Simulation summary

1. trigonal Sn2SrSe3 [P-3m1, no. 164], on the lattice of CaSn2Se3: HSE03 theoretical Eg (direct) 0.487 eV
2. triclinic CsSiS3 [P-1, no. 2], +0.75% uniaxial strain along [100]: DFT (r2SCAN) theoretical Eg (direct) 2.862 eV
3. monoclinic ZrSe3 (zirconium triselenide) [P2_1/m, no. 11], +1% uniaxial strain along [010]: optPBE-vdW theoretical Eg (direct) 0.718 eV
4. rhombohedral ordered SnSe0.2Te0.8 [R-3m, no. 166], on the lattice of Pb5SeTe4: hybrid DFT (HSE06) theoretical Eg (direct) 0.376 eV
5. Y2AlInCl8 [P-1]: hybrid DFT (HSE06) theoretical Eg (direct) 3.329 eV
6. rhombohedral ordered Cd0.6Hg0.4Se [R3m, no. 160], -0.5% biaxial strain in the (10-10) plane: CAM-B3LYP+SOC theoretical Eg (direct) 2.739 eV
7. cubic AlAg2KF6 [Fm-3m, no. 225]: vdW-DF-C09 theoretical Eg (direct) 2.776 eV
8. K2Li2ThO4 [C2/m], -2.25% biaxial strain in the (001) plane: M08-SO theoretical Eg (direct) 7.088 eV
9. hexagonal LuFrO2 [P6_3/mmc, no. 194]: hybrid DFT (HSE06) theoretical Eg (direct) 4.266 eV, directional harmonic mean hole mass ⟨1/mh*⟩⁻¹ 0.803 mₑ, Voigt–Reuss–Hill shear modulus 45.31 GPa, aggregate Young's modulus Y (VRH) 116.1 GPa, elastic modulus C11 203.1 GPa, elastic modulus C12 58.66 GPa
10. 3R-molybdenum ditelluride [R3m, no. 160]: B3LYP theoretical Eg (direct) 1.945 eV; vs experiment: MoTe2 (P63/mmc): smallest direct gap 1.06 eV (spectroscopic ellipsometry)
11. tetragonal Al3BN2P2 [P-4m2, no. 115], +2.4% biaxial strain in the (001) plane: DFT-LDA theoretical Eg (direct) 0.630 eV
12. cubic Ba2AlTaO6 (barium aluminum tantalate) [Fm-3m, no. 225]: GW (G0W0 from PBEsol) theoretical Eg (direct) 5.303 eV